When MoReTe₄ (P6̄m2) is calculated with PBE, the density of electronic states g(E) within roughly 0.2 eV on either side of the Fermi level is 0.523 states/eV per atom, the spin polarization near the Fermi level is 36.98 % and the largest single-site spin moment (m_max) is 0.653 μB.
When a two-dimensional crystal of WReS₃Se is calculated with PBEsol+SOC, the density of electronic states g(E) within roughly 0.2 eV on either side of the Fermi level is 0.505 states/eV per atom.
We ran PBE on Ba₂ZrFeO₆ (Fm3̄m) (remark: doubtful) and found that its density of electronic states g(E) within roughly 0.2 eV on either side of the Fermi level is 0.222 states/eV per atom and its spin polarization near the Fermi level is 55.57 %.
When K₂NF (P6̄m2) (at 5 GPa) is calculated with r2SCAN, the density of electronic states g(E) within roughly 0.2 eV on either side of the Fermi level is 0.641 states/eV per atom.
We ran r2SCAN on ZrMoN₂ (R3̄m) (at 10 GPa) and found that its density of electronic states g(E) within roughly 0.2 eV on either side of the Fermi level is 0.479 states/eV per atom and its ⟨vF⟩ is 5.106 10⁵ m/s.
We ran PBEsol on TiRu (Pm3̄m) (on the lattice of HfRu) and found that its density of electronic states g(E) within roughly 0.2 eV on either side of the Fermi level is 0.270 states/eV per atom, its ⟨vF⟩ is 6.170 10⁵ m/s, its isotropically averaged Drude plasma energy is 3.991 eV and its direction-averaged ρλ is 19.31 10⁻¹⁶ Ω m².
When LuLaTe₆ (Amm2) is calculated with LDA, the density of electronic states g(E) within roughly 0.2 eV on either side of the Fermi level is 0.255 states/eV per atom.
When a sheet of NbW2S5Se (+1.5% uniaxial strain along a shortest lattice vector) is calculated with PBEsol, the density of electronic states g(E) within roughly 0.2 eV on either side of the Fermi level is 0.339 states/eV per atom.
When LiPd₂Sb (Fm3̄m) is calculated with PBE, the density of electronic states g(E) within roughly 0.2 eV on either side of the Fermi level is 0.419 states/eV per atom, the ⟨vF⟩ is 7.772 10⁵ m/s, the isotropically averaged Drude plasma energy is 6.512 eV and the direction-averaged ρλ is 9.199 10⁻¹⁶ Ω m².
When IrCu₂ (I4/mmm) (-1% biaxial strain in the (110) plane) is calculated with LDA, the density of electronic states g(E) within roughly 0.2 eV on either side of the Fermi level is 0.869 states/eV per atom, the ⟨vF⟩ is 3.883 10⁵ m/s, the elastic strain energy is 2.256 meV atom⁻¹ and the average in-plane stress (tensile positive) is -3.158 GPa.
When rock-salt HfC (Fm-3m) is calculated with PBE, the density of electronic states g(E) within roughly 0.2 eV on either side of the Fermi level is 0.137 states/eV per atom, the Voigt–Reuss–Hill shear modulus is 188.8 GPa, the polycrystalline Young's modulus (Hill) is 448.9 GPa, the C11 is 511.9 GPa, the C12 is 104.5 GPa and the C44 is 179.5 GPa. As measured, it has a shear modulus of 193 GPa (300 K), a Young's modulus of 410 GPa (reference value at or below room temperature), a C11 of 500 GPa, a C12 of 114 GPa (B1 NaCl, 298 K) and a C44 of 180 GPa (B1 NaCl, 298 K).
We ran WC on WSiC₂ (R3m) and found that its density of electronic states g(E) within roughly 0.2 eV on either side of the Fermi level is 0.393 states/eV per atom and its ⟨vF⟩ is 3.424 10⁵ m/s.
We ran LDA on NbTaN2 (P-6m2) (on the lattice of HfTaN2) and found that its density of electronic states g(E) within roughly 0.2 eV on either side of the Fermi level is 0.209 states/eV per atom and its ⟨vF⟩ is 4.847 10⁵ m/s.
We ran r2SCAN on LaFeO₃ (lanthanum orthoferrite) (Pm3̄m) (on the lattice of LaAlO3) and found that its density of electronic states g(E) within roughly 0.2 eV on either side of the Fermi level is 0.341 states/eV per atom, its spin polarization near the Fermi level is -45.50 % and its largest single-site spin moment (m_max) is 3.162 μB. In experiments on unstrained LaFeO3 (orthorhombic perovskite, Pnma), the ordered moment is 4.6 μB (for Fe).
When TaPtS₄ (P2/m) is calculated with r²SCAN+rVV10, the density of electronic states g(E) within roughly 0.2 eV on either side of the Fermi level is 0.562 states/eV per atom.
We ran PBEsol on NbWIr₆ (P6̄m2) (-2% uniaxial strain along [0001]) and found that its density of electronic states g(E) within roughly 0.2 eV on either side of the Fermi level is 0.420 states/eV per atom, its elastic strain energy is 11.80 meV atom⁻¹ and its uniaxial stress (+ tensile, − compressive) is -13.02 GPa.
We ran WC on AgInBi (Imm2) (-1% uniaxial strain along [010]) and found that its density of electronic states g(E) within roughly 0.2 eV on either side of the Fermi level is 0.435 states/eV per atom and its ⟨vF⟩ is 9.203 10⁵ m/s.
When CoPd (P4/mmm) is calculated with RPBE, the density of electronic states g(E) within roughly 0.2 eV on either side of the Fermi level is 1.263 states/eV per atom, the ⟨vF⟩ is 3.132 10⁵ m/s, the spin polarization near the Fermi level is -76.38 % and the largest single-site spin moment (m_max) is 1.975 μB. As measured, Co0.5Pd0.5 (alloy, Fm-3m) has an ordered moment of 1.97 μB (for Co, magnetic diffuse neutron scattering).
When ordered Zr₀.₅Hf₀.₅C (Pmmn) is calculated with r2SCAN, the density of electronic states g(E) within roughly 0.2 eV on either side of the Fermi level is 0.122 states/eV per atom.
When VZn₃ (Pm3̄m) is calculated with rSCAN, the density of electronic states g(E) within roughly 0.2 eV on either side of the Fermi level is 0.487 states/eV per atom and the ⟨vF⟩ is 3.720 10⁵ m/s.
When MnFe2 (P-3m1) (-4.5% biaxial strain in the (0001) plane, other dimensions held) is calculated with PBEsol, the density of electronic states g(E) within roughly 0.2 eV on either side of the Fermi level is 1.412 states/eV per atom and the ⟨vF⟩ is 3.344 10⁵ m/s.
We ran PBEsol on Ag₂NiSn (Fm3̄m) (at 12 GPa) and found that its density of electronic states g(E) within roughly 0.2 eV on either side of the Fermi level is 0.432 states/eV per atom and its ⟨vF⟩ is 7.531 10⁵ m/s.
When LaGe (lanthanum monogermanide) (Pnma) (on the lattice of LaSi) is calculated with r2SCAN, the density of electronic states g(E) within roughly 0.2 eV on either side of the Fermi level is 0.738 states/eV per atom.
We ran rVV10 on InGa₂SbN₄ (P4̄2m) and found that its density of electronic states g(E) within roughly 0.2 eV on either side of the Fermi level is 0.165 states/eV per atom.